Calculated properties

Rb2AgInF6 in Fm-3m
functional: optB88-vdW
electron effective mass: 0.45 m0

rhombohedral BiFeO$_3$, under uniaxial strain of +1% in the [0001] direction
functional: PBEsol
remark: not the ground state
N(E) within ~0.2 eV of E$_F$: 0.617 states/eV per atom
DOS spin polarization near E$_F$: -64.06 %
largest local magnetic moment (spin contribution): 2.822 μB
lab value: BiFeO3 (R3c): ordered moment = 3.9 μB (for Fe, give or take 0.2, including the spin that spreads onto neighbouring oxygen, at 5 K, by inelastic neutron scattering, on a single crystal)

tetragonal As$_2$CoNiO$_6$ in No. 99
functional: PBE
N(E) within ~0.2 eV of E$_F$: 0.406 states/eV per atom
DOS spin polarization near E$_F$: -41.75 %
largest local magnetic moment (spin contribution): 0.718 μB

tetragonal Co$_3$NiSi$_8$ in No. 139, +1.5% uniaxial deformation along [110], cell otherwise fixed
functional: PBE
mean nearest-neighbour distance: 2.327 Å
minimum distance from Co to its nearest neighbors: 2.324 Å
d$_{max}$ from Co to its first coordination shell: 2.336 Å

chalcopyrite AgGaSe$_2$ in No. 122
functional: MACE-MPA-0 (machine-learned potential)
VRH shear modulus G: 15.76 GPa
Hill-averaged Young's modulus: 42.46 GPa
second-order elastic constant C$_{11}$: 63.93 GPa
second-order elastic constant C$_{12}$: 42.49 GPa
second-order elastic constant C$_{13}$: 38.69 GPa
second-order elastic constant C$_{33}$: 52.48 GPa
lab value: C11 = 80.1 GPa (inelastic neutron scattering), C12 = 51.6 GPa (inelastic neutron scattering), C13 = 52.6 GPa (inelastic neutron scattering), C33 = 70.7 GPa (inelastic neutron scattering)

orthorhombic ordered Sn$_{0.25}$Si$_{0.75}$O$_2$ in No. 42, P = 1 GPa
functional: WC
electron effective mass: 2.57 m0

ZrTiO4 in I-4m2, +2% biaxial strain in the (001) plane
functional: LDA
remark: without LO-TO splitting
highest optical phonon frequency at Γ: 637 cm⁻¹
lab value: unstrained ZrTiO4 (alloy, Pbcn): highest zone-centre phonon = 799 cm⁻¹ (Raman spectroscopy)

Sb2Se2Te, sheet
functional: PBEsol
remark: doubtful
electron affinity (EA): 4.77 eV

tetragonal Ca$_2$O$_6$SnZr in No. 87
functional: mBJ
electron effective mass: 0.60 m0

trigonal Co$_2$RuSi$_6$ in No. 164, P = 5 GPa
functional: PBE
N(E) within ~0.2 eV of E$_F$: 0.353 states/eV per atom

MnFeCo3Pt3 in P4mm
functional: AM05
remark: doubtful: it includes the strain energy of another functional's geometry
formation energy: -0.07 eV per atom

trigonal CuFe$_2$Ni in No. 156
functional: LAK
remark: doubtful: it includes the strain energy of another functional's geometry
formation energy: 0.11 eV per atom

trigonal EuIrP$_2$Ru in No. 154
functional: PBE+U
largest local magnetic moment (spin contribution): 6.690 μB

orthorhombic O$_4$TiV in No. 31
functional: PBE
formation energy: -2.63 eV per atom

tetragonal Co$_2$Ge$_2$Y in No. 139
functional: PBEsol
N(E) within ~0.2 eV of E$_F$: 0.641 states/eV per atom
intraband plasma frequency ω$_p$ (isotropic average): 3.847 eV
ab-plane unscreened plasma frequency: 3.220 eV
c-axis unscreened plasma energy: 4.865 eV
direction-averaged ρλ: 13.92 10⁻¹⁶ Ω m²
ρλ figure of merit for basal-plane transport: 17.23 10⁻¹⁶ Ω m²

trigonal As$_2$Cd$_2$Sr in No. 164, -2.4% (0001) biaxial strain
functional: PBEsol
remark: without LO-TO splitting
highest optical phonon frequency at Γ: 184 cm⁻¹

MgZn5Se6 in P3m1, +1.6% biaxial strain in the (10-10) plane
functional: LDA
atomic volume: 22.7 Å³ per atom

HfZrCl8 in P2, +1.5% biaxial strain in the (001) plane, other dimensions held
functional: GLLB-SC
remark: doubtful
orientationally averaged effective hole mass (harmonic average): 2.165 m0

tetragonal ordered CdS$_{0.5}$Te$_{0.5}$ in No. 115, +1.5% (110) biaxial strain
functional: LDA
strain energy: 1.560 meV/atom
mean biaxial stress (tension positive): 0.593 GPa

tetragonal ordered Mg$_{0.5}$Cd$_{0.25}$Zn$_{0.25}$S in No. 99
functional: PBEsol
orientationally averaged effective hole mass (harmonic average): 0.421 m0

monoclinic CdO$_4$SnZn$_2$ in No. 6
functional: PBEsol
electron effective mass: 0.65 m0

trigonal Al$_2$Co in No. 164
functional: LDA
N(E) within ~0.2 eV of E$_F$: 0.582 states/eV per atom
DOS spin polarization near E$_F$: -3.78 %
largest local magnetic moment (spin contribution): 0.440 μB

hexagonal Co$_3$Ge$_2$Hf$_3$Si in No. 174, using the Ti$_3$Co$_3$Ge$_2$Si cell parameters
functional: r²SCAN
N(E) within ~0.2 eV of E$_F$: 0.553 states/eV per atom

monoclinic LiNbS$_4$Sc in No. 10
functional: SevenNet-l3i5 (machine-learned potential)
bulk modulus: 41 GPa